{"formula": "SiC", "sg": "P3m1", "case": "under biaxial strain of +1.5% in the (0001) plane", "xc": "PBEsol", "volume [Å³ per atom]": 11.0, "experimental value": "unstrained SiC (R3m): volume = 10.33 Å³/atom (diffraction)"}
{"formula": "zinc-blende GaP", "xc": "SCAN", "volume [Å³ per atom]": 20.3, "experimental value": "volume = 20.24 Å³/atom (diffraction)"}
{"formula": "PtS", "sg": "P4_2/mmc", "case": "under biaxial strain of -2% in the (001) plane", "xc": "PET-OMat-S (machine-learned potential)", "volume [Å³ per atom]": 18.6, "experimental value": "unstrained PtS (P42/mmc): volume = 18.36 Å³/atom (diffraction)"}
{"formula": "4H-Ag", "sg": "P6_3/mmc", "case": "at 7.5 gigapascals", "xc": "PBEsol", "volume [Å³ per atom]": 15.8, "experimental value": "Ag (P63/mmc) at ambient pressure: volume = 18.04 Å³/atom (diffraction)"}
{"formula": "GaBP2", "sg": "P3m1", "case": "under biaxial strain of -2% in the (0001) plane", "xc": "PBEsol", "volume [Å³ per atom]": 15.0}
{"formula": "zinc-blende GaAs", "sg": "F-43m", "case": "at 0.5 gigapascals", "xc": "GFN1-xTB (tight binding)", "volume [Å³ per atom]": 23.9, "experimental value": "GaAs (F-43m) at ambient pressure: volume = 22.59 Å³/atom (diffraction)"}
{"formula": "alpha-quartz SiO2", "sg": "P3_121", "xc": "PBE+D3", "volume [Å³ per atom]": 12.1, "experimental value": "volume = 12.57 Å³/atom (diffraction)"}
{"formula": "CsCl-type RhAl", "case": "at 6 gigapascals", "xc": "PBEsol", "volume [Å³ per atom]": 12.8}
{"formula": "CsCl-type ScAl", "xc": "PBE", "volume [Å³ per atom]": 19.3}
{"formula": "zinc-blende AlAs", "sg": "F-43m", "case": "at 2 GPa", "xc": "GFN1-xTB (tight binding)", "volume [Å³ per atom]": 21.1, "experimental value": "AlAs (F-43m) at ambient pressure: volume = 22.67 Å³/atom (diffraction)"}
{"formula": "PbSb2O6", "sg": "P-31m", "case": "+1% biaxial strain in the (0001) plane", "xc": "PET-MAD-S 1.6 (machine-learned potential)", "volume [Å³ per atom]": 15.0, "experimental value": "unstrained PbSb2O6 (P-31m): volume = 14.54 Å³/atom (diffraction)"}
{"formula": "cubic SrCl2", "case": "uniaxial [111] strain of -1.5%", "xc": "PBE+D3", "volume [Å³ per atom]": 28.4, "experimental value": "unstrained SrCl2 (Fm-3m): volume = 28.30 Å³/atom (diffraction)"}
{"formula": "L12 MgAg3", "sg": "Pm-3m", "case": "under biaxial strain of -2.4% in the (001) plane", "xc": "PBEsol", "remark": "doubtful: the k-mesh, or the interpolation on it, may be too coarse", "volume [Å³ per atom]": 16.8, "experimental value": "unstrained MgAg3 (Pm-3m): volume = 17.34 Å³/atom (diffraction)"}
{"formula": "antifluorite Li2Se", "xc": "r2SCAN", "volume [Å³ per atom]": 17.8, "experimental value": "volume = 18.05 Å³/atom (diffraction)"}
{"formula": "C15 ZrV2", "xc": "r2SCAN", "volume [Å³ per atom]": 16.4, "experimental value": "volume = 17.09 Å³/atom (diffraction)"}
{"formula": "α-Al", "xc": "EAM (force field)", "volume [Å³ per atom]": 16.6, "experimental value": "volume = 16.60 Å³/atom (diffraction)"}